Calculated properties

| Formula | Space group | Case | Theory | Remark | Volume [Å³ per atom] | measured |
|---|---|---|---|---|---|---|
| Nb4C3N | No. 221 | - | PBEsol | - | 10.9 | - |
| TaMoS4 | Pm | - | PBE+D3(BJ) | - | 17.8 | - |
| Ag4Cr2O5 | No. 70 | - | PBE+U | - | 13.8 | - |
| In2GaAlP2As2 | No. 6 | +3.6% biaxial strain parallel to (010) | SevenNet-0 (machine-learned potential) | - | 25.9 | - |
| SiC | R-3m | - | PBE | - | 11.1 | SiC (24-layer polytype, R3m): volume = 10.37 Å³/atom (diffraction) |
| gallium | No. 69 | - | LDA | - | 17.9 | Ga (Cmcm): volume = 18.63 Å³/atom (220 K, diffraction) |
| Co3Ni2Si10 | No. 12 | ε_[100] = -3%, uniaxial | PET-OMat-S (machine-learned potential) | - | 12.8 | - |
| GaAl2PAs2 | P3m1 | -1.2% biaxial strain in the (0001) plane | GFN1-xTB (tight binding) | - | 21.7 | - |
| HfWO5 | No. 31 | +2% biaxial strain parallel to (100) | PBE | - | 14.9 | - |
| CaCu2O4 | No. 88 | -4.5% biaxial strain parallel to (001) | r2SCAN | - | 10.3 | - |
| ScGaN2 | No. 166 | -0.5% biaxial strain parallel to (10-10) | optB88-vdW | - | 10.6 | - |
| In4Se3S | No. 156 | - | r²SCAN+D3(BJ) | - | 28.9 | - |
| SrCaTe2 | No. 166 | - | MACE-MPA-0 (machine-learned potential) | - | 35.3 | - |
| Hg4SnGeSe8 | No. 5 | ε_[010] = +1.2%, uniaxial | PET-OMAD-S (machine-learned potential) | - | 27.0 | - |
| germanium | No. 96 | - | LDA | - | 19.8 | volume = 20.45 Å³/atom (diffraction) |
| Li2WO3 | No. 15 | - | PET-OMat-S (machine-learned potential) | doubtful: it relaxed to a cell whose proportions differ from the given one's by over 8% | 10.0 | - |
| RhCoPt2 | C2/m | +1% uniaxial strain along [001] | PBEsol | - | 13.8 | - |
| Sn2HfTiO6 | No. 38 | - | PBEsol | - | 13.3 | - |
| Ga2TeS | No. 69 | - | SevenNet-0 (machine-learned potential) | - | 26.6 | - |
| InGa2As2Sb | No. 156 | - | PBE | - | 27.9 | - |
| Cs5LiSe3 | No. 189 | 2 GPa | PET-MAD-S 1.6 (machine-learned potential) | - | 37.2 | - |
| tetragonal barium titanate | - | +1.6% biaxial strain parallel to (100) | r²SCAN+D3(BJ) | - | 13.1 | unstrained BaTiO3 (P4mm): volume = 12.86 Å³/atom (diffraction) |
| Hf2Ti2VN5 | No. 160 | - | LDA | - | 9.8 | - |
| Au2PdInSn4 | P2/m | -0.75% biaxial strain in the (001) plane | PBEsol | - | 23.1 | - |